First-principles data

compound; space group; case; method; remark; result; measured
Y6As5S; No. 12; -; r2SCAN meta-GGA; -; "density 5.39 g/cm³; energy above competing phases -4 meV/atom; cohesive energy 5.43 eV/atom; states at Fermi level 0.16 per eV per atom"; -
CaZnTeSe; No. 160; -; a fit to the RPA's screening (on r2SCAN's bands); -; inverse range of the screening 1.13 Å⁻¹; -
TiTaB4; No. 191; -; Eliashberg theory (on r2SCAN's linear response, with PBEsol's spin-orbit correction); -; "Sommerfeld coefficient γ in r2SCAN, with any correction for spin-orbit coupling 4.27 mJ/(mol K²); superconducting temperature by anisotropic Eliashberg theory in r2SCAN, with any correction for spin-orbit coupling 0.1 K; electron-phonon coupling λ 0.33; superconducting temperature by isotropic Eliashberg theory in r2SCAN, with any correction for spin-orbit coupling 0.0 K; product of λ and the phonons' mean square energy in r2SCAN, with any correction for spin-orbit coupling 990 meV²; logarithmic mean energy of the phonons that couple in r2SCAN, with any correction for spin-orbit coupling 40.1 meV"; -
Sr3(BO3)2; No. 167; -; r2SCAN meta-GGA; -; computed least direct gap 5.21 eV; -
FePtO4; Cmmm; -; r2SCAN+U; -; formation energy -1.05 eV/atom; -
AlTaO4; C2/m; (001) surface; r2SCAN meta-GGA; -; ionization energy 7.16 eV; -
BiSb2Se4 (0001) surface; No. 166; -; r2SCAN+rVV10; -; work function 4.57 eV; -
SiPN3; No. 4; -; Boltzmann equation in the hybrid HSE06; -; "share of the lattice thermal conductivity that is tunnelling between modes at 300 K by the Boltzmann equation in HSE06 0.11 %; ratio of the lattice thermal conductivity in HSE06 at 300 K in the best direction to that in the worst 1.14; lattice thermal conductivity in HSE06 at 300 K in the worst direction 104.69 W/(m K); mean width of the phonons, as a share of their frequency, in HSE06 at 300 K 0.3 %; mean lattice thermal conductivity at 300 K by the Boltzmann equation in HSE06 112.07 W/(m K)"; -
Sr2Cu2ZrS5; No. 12; -; AMSET without the carriers' screening of phonons (r2SCAN's bands fitted to HSE06's, with spin-orbit coupling); -; "mobility of holes at 900 K by AMSET 3 cm²/(V s); peak power factor with holes at 900 K by AMSET 6.9 μW/(cm K²); Seebeck coefficient with 10¹⁹ holes per cm³ at 900 K by AMSET 501 μV/K; peak figure of merit with holes at 900 K for an assumed lattice 0.47; mobility of holes at 900 K by AMSET along the second-best axis 4 cm²/(V s); rate at which polar phonons scatter holes in the pure crystal at 900 K 581.2 per ps"; -
Ga(IO3)3; No. 173; -; r2SCAN meta-GGA; -; bulk modulus 37 GPa; -
RuAs12O20; I23; -; r2SCAN meta-GGA; -; "density-of-states mass of the electrons 11.00 mₑ; density-of-states mass of the holes 5.22 mₑ; electrons' least distance to the next band, among the states near their edge 0.00 eV; electron mass in the lightest direction 5.56 mₑ; electron mass in the heaviest direction 5.56 mₑ; distance from the electrons' edge to the other spin's 0.00 eV"; -
TbMoO4F; P21/c; -; HSE06 hybrid DFT; -; "density 5.65 g/cm³; energy above competing phases 4 meV/atom"; -
MnFe4B2P; No. 140; -; r2SCAN meta-GGA; -; "largest atomic moment 2.69 μB; magnetisation 1.67 T; size of the spin polarisation at Fermi level 23 %; lead of parallel spins over the best other order 25 meV per magnetic atom"; MnFe4B2P (alloy, tetragonal Cr5B3 type, I4/mcm): saturation moment per atom 0.9387 μB (5 K, SQUID magnetometry)
InSe2; P21/c; -; derived from AMSET without the carriers' screening of phonons (r2SCAN's bands fitted to HSE06's, with spin-orbit coupling), and from the phonons' Boltzmann equation (r2SCAN+rVV10); -; peak figure of merit with electrons at 600 K for the lattice scaled from 300 K 0.34; -
thortveitite-type In2Si2O7; -; -; the Bethe-Salpeter equation for an X-ray absorption spectrum (on r2SCAN's bands); at one of O's 3 sites; cross-section at the first peak of the O K edge by the Bethe-Salpeter equation 1.30 Mb; -
RhSbAs; No. 14; -; r2SCAN meta-GGA; -; net magnetic moment 0.00 μB/atom; -
CrP2O7; No. 4; temperature: 300; Boltzmann equation in the hybrid HSE06; -; "mean width of the phonons, as a share of their frequency, at 300 K by the Boltzmann equation in HSE06 1.49 %; share of the lattice thermal conductivity that is tunnelling between modes at 300 K by the Boltzmann equation in HSE06 7.02 %"; -
Ba2YGaTe5; No. 36; -; strained cells' stresses (r2SCAN+rVV10); -; longitudinal modulus, as AMSET was given it 55 GPa; -
NaLuGeO4; Pnma; -; r2SCAN0; -; "electronic permittivity 2.87; lowest optical vibration at Γ 64 cm⁻¹; highest vibration at Γ, with the longitudinal shift 897 cm⁻¹"; -
K2ZnGeTe4; I-42m; (110) surface; r2SCAN meta-GGA; -; surface energy 0.20 J/m2; -
BiScO4; No. 13; -; r2SCAN meta-GGA; -; volume 12.6 Å³/atom; -
Zr3BiN; No. 63; -; r2SCAN meta-GGA; -; "density 8.69 g/cm³; energy above competing phases 18 meV/atom; cohesive energy 5.84 eV/atom; states at Fermi level 0.54 per eV per atom"; -
LaHf2Ir2 (001) surface; No. 139; -; r2SCAN meta-GGA; -; surface energy 1.42 J/m2; -
Ni2TiO4; No. 227; -; r2SCAN+DMFT at 600 K with no U on the anions; -; "photon energy at which an insulator's absorption reaches 5 per μm by DMFT 3.7 eV; solar absorptance of an insulator's 200 nm film by DMFT 1 %; absorption coefficient at 633 nm by DMFT 0.0 per μm; reflectance at 633 nm by DMFT 14 %; gap of the paramagnet in DMFT's optics 3.5 eV"; -
CdIn4Sb4Se; No. 160; -; r2SCAN meta-GGA; -; formation energy -0.33 eV/atom; -
Bi2Sb2Te3Se3; No. 160; -; Slack's formula on r2SCAN+rVV10's elastic constants; -; lattice thermal conductivity at 300 K by Slack's formula 2.2 W/(m K); -
HfZrN2; No. 166; -; r2SCAN meta-GGA; -; volume 11.8 Å³/atom; -
NaGdTi2O6; Pmc21; -; r2SCAN+U; -; "largest atomic moment 6.87 μB; magnetisation 0.00 T; lead of parallel spins over the best other order -1 meV per magnetic atom"; -
GaAlSb2; P-4m2; -; DD-r2SCANH with spin-orbit coupling; -; excess of the least direct gap over the band gap by DD-r2SCANH 0.16 eV; -
Sc2GeS; No. 166; -; Boltzmann equation in r2SCAN; "without scattering by electrons; metallic, and in good metals electrons carry most of the heat; the lattice part leaves out scattering by electrons, so may be too high"; "electronic thermal conductivity by Wiedemann Franz at 300 K (r2SCAN) 28.00 W/(m K); ratio of the lattice thermal conductivity in r2SCAN at 300 K in the best direction to that in the worst 1.02; lattice thermal conductivity in r2SCAN at 300 K in the worst direction 13.51 W/(m K); mean lattice thermal conductivity at 300 K by the Boltzmann equation in r2SCAN 13.69 W/(m K)"; -
ilmenite-type CdSnO3; -; -; r2SCAN meta-GGA; -; lattice thermal conductivity in r2SCAN with dispersion forces at 300 K in the best direction 9.16 W/(m K); -
Sn2Te5; No. 12; -; r2SCAN meta-GGA; -; volume 36.9 Å³/atom; -